Computed values

Within LDA, HfCuSi$_{2}$ (space group P4/nmm) (compare: mixture) is found to have a DFT-LDA atomic volume of 14.42 Å3/atom and a formation energy in the local density approximation of -0.557 eV/atom.

NbNi$_{6}$Te$_{2}$ (space group I4mm) (compare: mixture) was studied in LDA, where its DFT-LDA atomic volume equals 14.09 Å3/atom and its formation energy in the local density approximation equals -0.245 eV/atom.

Within LDA, Fe2P-type Pt2Ge (space group P-62m) (compare: structure) is found to have a DFT-LDA atomic volume of 14.92 Å3/atom and a formation energy in the local density approximation of -0.368 eV/atom.

Within LDA, fluorite-type nickel disilicide (compare: elements) is found to have a DFT-LDA atomic volume of 12.75 Å3/atom and a formation energy in the local density approximation of -0.468 eV/atom. In experiments on it, the volume is 13.17 Å³/atom (diffraction) and the formation enthalpy is -94.2 kJ/mol, or -0.325 eV/atom (298 K).

Within LDA, Heusler Au$_{2}$ZrIn (space group Fm-3m) (compare: mixture) is found to have a DFT-LDA atomic volume of 18.48 Å3/atom and a formation energy in the local density approximation of -0.525 eV/atom. Experimentally, Au2ZrIn (Fm-3m) has a volume of 19.05 Å³/atom (diffraction).

Within LDA, Ti$_{4}$Rh$_{4}$SnSb$_{3}$ (space group P-43m) (compare: mixture) is found to have a DFT-LDA atomic volume of 18.26 Å3/atom and a formation energy in the local density approximation of -0.781 eV/atom.

Within LDA, In6WO12 (space group R-3) (compare: mixture) is found to have a DFT-LDA atomic volume of 11.96 Å3/atom and a formation energy in the local density approximation of -1.996 eV/atom. When it is measured, the volume is 12.19 Å³/atom (diffraction).

Ca$_{3}$Rh$_{4}$Ga$_{4}$ (space group I-43m) (compare: mixture) was studied in LDA, where its DFT-LDA atomic volume equals 19.01 Å3/atom and its formation energy in the local density approximation equals -0.685 eV/atom.

Within LDA, CoGe$_{2}$ (cobalt digermanide) (space group Cmce) (compare: mixture) is found to have a DFT-LDA atomic volume of 13.63 Å3/atom and a formation energy in the local density approximation of -0.259 eV/atom.

Within LDA, BaMg$_{6}$Ge$_{2}$ (space group P4/mmm) (compare: mixture) is found to have a DFT-LDA atomic volume of 22.62 Å3/atom and a formation energy in the local density approximation of -0.291 eV/atom.

Mg$_{6}$Rh (space group Cmcm) (compare: elements) was studied in LDA, where its DFT-LDA atomic volume equals 19.40 Å3/atom and its formation energy in the local density approximation equals -0.193 eV/atom.

Within LDA, Sc$_{5}$Sb$_{2}$ (space group Cmcm) (compare: mixture) is found to have a DFT-LDA atomic volume of 21.78 Å3/atom, a formation energy in the local density approximation of -0.734 eV/atom and a LDA max. site moment of 0.00 Bohr magnetons.

HfTa$_{2}$N (space group P4/nmm) (compare: mixture) was studied in LDA, where its DFT-LDA atomic volume equals 14.46 Å3/atom and its formation energy in the local density approximation equals -1.008 eV/atom.

CaNb$_{3}$O$_{6}$ (space group Immm) (compare: elements) was studied in LDA, where its DFT-LDA atomic volume equals 11.66 Å3/atom, its formation energy in the local density approximation equals -2.994 eV/atom and its LDA max. site moment equals 0.00 Bohr magnetons.

Within LDA, FeCuAl (space group P4/nmm) (compare: mixture) is found to have a DFT-LDA atomic volume of 11.43 Å3/atom, a formation energy in the local density approximation of -0.194 eV/atom and a LDA max. site moment of 1.62 Bohr magnetons.

Zr2V2C3 (space group C2/m) (compare: mixture) was studied in LDA, where its DFT-LDA atomic volume equals 11.90 Å3/atom and its formation energy in the local density approximation equals -0.771 eV/atom.

V$_{4}$GaC$_{2}$ (space group Cmcm) (compare: mixture) was studied in LDA, where its DFT-LDA atomic volume equals 10.72 Å3/atom, its formation energy in the local density approximation equals -0.524 eV/atom and its LDA max. site moment equals 0.00 Bohr magnetons.